Computed values

barium fluorosilicate [P2/m] | DFT-HSE06 | calculated min. direct gap 4.352 eV
full-Heusler Co<sub>2</sub>FeSi | LAK (remark: doubtful) | density of states N(E) averaged over approximately E<sub>F</sub> ± 0.2 eV 0.143 states/eV per atom | spin polarization around the Fermi energy 99.59 %
InBAl2N4 [P3m1] | DFT-PBE | CBM effective mass 0.29 m0
MnFePt [Fmm2] | RPBE | calculated bandgap 0.00 eV
niobium phosphide [I4<sub>1</sub>md] | PET-MAD-S 1.6+D3(BJ) (machine-learned potential) | volume 15.7 Å³ per atom
NiMn [P4/mmm] | DFT-PBEsol | density of states N(E) averaged over approximately E<sub>F</sub> ± 0.4 eV 0.956 states/eV per atom | maximum local spin moment 2.731 μ_B
In<sub>8</sub>GeSiO<sub>16</sub> [P-1] | DFT-PBE (remark: doubtful: it includes the strain energy of another functional's geometry) | formation energy per atom -1.59 eV per atom
aluminium tantalate [Cmc2<sub>1</sub>], lattice parameters set to ScTaO<sub>4</sub> values | DFT-PBE (remark: doubtful) | CBM effective mass 1.08 m0
SnSi5C6 [P3m1] | GFN1-xTB (tight binding) (remark: without LO-TO splitting) | top zone-centre optical mode 881 cm^-1
SnGeSeTe [R3m] | DFT-PBE | cell parameter a 4.249 Å | c 21.74 Å | density ρ 5.831 g/cc | mean distance to the closest neighbouring atom 2.870 Å | shortest Te nearest-neighbour distance 2.873 Å | longest Te bond length in the first coordination shell 2.873 Å
FeCoB<sub>2</sub> [I-4m2] | DFT-r2SCAN (remark: doubtful: it includes the strain energy of another functional's geometry) | formation energy per atom -0.28 eV per atom
ordered Sn<sub>1.5</sub>Ge<sub>1.5</sub>N<sub>4</sub> [P-6] | DFT-PBE | CBM effective mass 0.15 m0
TaRuIrCo [Pmmm] | DFT-r2SCAN | formation energy per atom -0.36 eV per atom
YSb3Te6, sheet, on the lattice of BiSb3Te6 | DFT-PBEsol (remark: doubtful) | IP 5.37 eV
zirconium monocarbide [Fm-3m], lattice parameters set to TaC values | PET-MAD-S 1.6 (machine-learned potential) | K<sub>0</sub> 381 GPa; vs expt.: unstrained ZrC (NaCl type (B1), Fm-3m): bulk modulus 214.2 GPa (298 K, porous sample, density 6.118 g/cm3)
hcp lanthanum | DFT-PBE | density ρ 6.126 g/cc | mean distance to the closest neighbouring atom 3.750 Å | cell parameter a 3.775 Å | c 6.103 Å | average distance from the La site to its 12 nearest neighbors 3.762 Å; vs expt.: La (hexagonal, P63/mmc): density 6.15 g/cm³
ScBiMn2O6 [R3], +3.6% uniaxial strain along [0001] | DFT-PBEsol | avg. transverse strain ε<sub>T</sub> -0.861 %
RbBSe3 [P21/c], +1.6% biaxial strain in the (100) plane | DFT-r2SCAN | cell parameter a 7.289 Å | lattice parameter b 12.70 Å | c 6.324 Å | density ρ 3.908 g/cc | mean distance to the closest neighbouring atom 2.361 Å | shortest Se nearest-neighbour distance 2.050 Å; vs expt.: RbBSe3 (P21/c): a = 7.279, b = 12.385, c = 6.169 Å (X-ray diffraction, on the paper's own axes)
ordered In<sub>0.5</sub>Al<sub>0.5</sub>Sb [P-4m2], +1.5% isotropic strain within the (001) plane | DFT-HSE06 | calculated bandgap 1.12 eV
Mg<sub>2</sub>AsCl [P3m1], -2.4% isotropic strain within the (0001) plane | PBE+D3(BJ) | lowest zone-center optical phonon frequency (negative if imaginary) 96.24 cm^-1
zinc-blende AlAs [F-43m] | HSE06@PBE | calculated min. direct gap 2.553 eV; vs expt.: smallest direct gap 2.9 eV (300 K)
RbKMg<sub>2</sub>F<sub>6</sub> [Fm-3m] | PW91 (remark: doubtful) | directionally averaged hole effective mass (harmonic mean) 2.512 m0
Ca<sub>2</sub>TiSnO<sub>6</sub> [Pmm2] | MACE-MPA-0 (machine-learned potential) (remark: without LO-TO splitting) | top zone-centre optical mode 744 cm^-1
GaAl<sub>2</sub>As<sub>3</sub> [P3m1], +2.4% isotropic strain within the (0001) plane | GFN1-xTB (tight binding) (remark: without LO-TO splitting) | top zone-centre optical mode 341 cm^-1